Calculated properties

AM05 predicts that a neutral arsenic vacancy (V_As) in tetragonal Zr₄AlAs (space group P4/mcc, tetragonal) (24-atom cell, from the pure elements) (remark: doubtful: it includes the strain energy of another functional's geometry) has a formation energy of 3.71 eV.

HISS predicts that the (110) face of tetragonal Y₄AgZn (space group P4/mmm, tetragonal) (12.5 Å film) has a theoretical band gap of 0.00 eV.

HSE12s predicts that the (11-20) face of rhombohedral Fe₂Co₂Ni (space group R3m, rhombohedral) (3.7 Å film) has a theoretical band gap of 0.00 eV.

LDA predicts that NiAs-type scandium monotelluride (space group P6₃/mmc, hexagonal) has a density of states within about 0.4 eV of the Fermi level of 0.852 states/eV per atom.

PBEsol predicts that Al substituting for Zn (site 1 of 2) in MgZn4 (space group C2/m) (1 in 24) (remark: doubtful) has a density of states within about 0.4 eV of the Fermi level of 0.300 states/eV per atom.

HSE06 gives wurtzite gallium phosphide a theoretical widest gap near the Fermi level of 2.213 eV and a theoretical gap between filled and empty levels of 2.213 eV. In experiments on GaP (P63mc), the band gap is 2.19 eV (nanostructure, film, 10 K, photoluminescence excitation).

MS1 gives hexagonal KAuCl₂ (space group P6₃/mmc, hexagonal) a mean electron effective mass of 0.73 electron masses.

HSE06 gives the (11-20) face of trigonal NiAl₅ (space group P-3m1, trigonal) (4.2 Å film) (remark: doubtful) a density of states within about 0.2 eV of the Fermi level of 0.334 states/eV per atom.